formula  symmetry  system  measured  theory  remark  computed electronic band gap [eV]
PbOsF6  R-3m  -  -  hybrid DFT (HSE06)  doubtful  2.00
monoclinic NbGdO4  C2/c, No. 15  -  band gap 4.93 eV (monoclinic fergusonite, powder, UV-vis diffuse reflectance)  hybrid DFT (HSE06)  doubtful: the k-points may have missed a band edge, or a crossing of bands  5.14
tetragonal RuTa2Ge2  P4/mbm, No. 127  -  -  DFT (LDA)  -  0.00
CoMgIn3  Pm-3m  -  -  GW (G0W0@PBEsol)  -  0.00
hexagonal AgLuO2  P63/mmc, No. 194  -  -  hybrid DFT (HSE06)  -  3.59
orthorhombic Al8P5As3  Amm2, No. 38  Amm2 ordered phase, 54% dissimilar pairs  -  hybrid DFT (HSE06)  -  1.96
hexagonal ScInN2  P-6m2, No. 187  -  -  hybrid DFT (HSE06)  -  1.24
orthorhombic GaLaO3  Imma, No. 74  -  GaLaO3 (Pnma): band gap 4.4 eV  EV93  -  3.90
trigonal Al4Ga2P5As  P3m1, No. 156  (0001)-plane biaxial strain: -4.5%, cell clamped out of plane  -  r2SCAN+D3(BJ)  -  1.11
monoclinic WHfSe4  P2/m, No. 10  +2.25% equibiaxial strain in (001)  -  hybrid DFT (HSE06)  -  0.00
CTe2  P42/mnm  -  -  TM  -  0.79
monoclinic La2NSF  C2/m, No. 12  -  -  hybrid DFT (HSE06)  -  3.05
rhombohedral PbMg5SSe5  R3, No. 146  -  -  evGW0@r2SCAN  -  3.06
trigonal Pd2TiO6  P-31m, No. 162  -  -  r2SCAN0  -  3.19
trigonal ZrAs2O6F2  P-3m1, No. 164  uniaxial [0001] strain of -2.4%  -  HSE06+D3  -  5.85
rhombohedral In2AgNi2Cu3  R3m, No. 160  -  -  hybrid DFT (HSE06)  -  0.00
monoclinic CdLiI3  C2/m, No. 12  uniaxial [100] strain of +0.8%  -  rev-vdW-DF2  -  2.31
CsCl-type CoSi  -  -  -  HSE12s  -  0.00
trigonal PbBeNa2P2  P3m1, No. 156  (0001)-plane biaxial strain: -3%, cell clamped out of plane  -  hybrid DFT (HSE06)  -  0.51
orthorhombic Ge3Se2S  Amm2, No. 38  -1.6% equibiaxial strain in (001)  -  vdW-DF-C09  -  0.00
monoclinic Ti3Te4  C2/m, No. 12  pressurized to 3 GPa  -  DFT (r2SCAN)  -  0.00
alpha-HgS  -  -  band gap 2.0 eV  r2SCAN+D3(BJ)  -  1.69
TiMo3  Fm-3m  +3% biaxial strain in the (111) plane  -  BEEF-vdW  -  0.00
InAl5AsSb5  P3m1  -  -  OFR2  -  0.71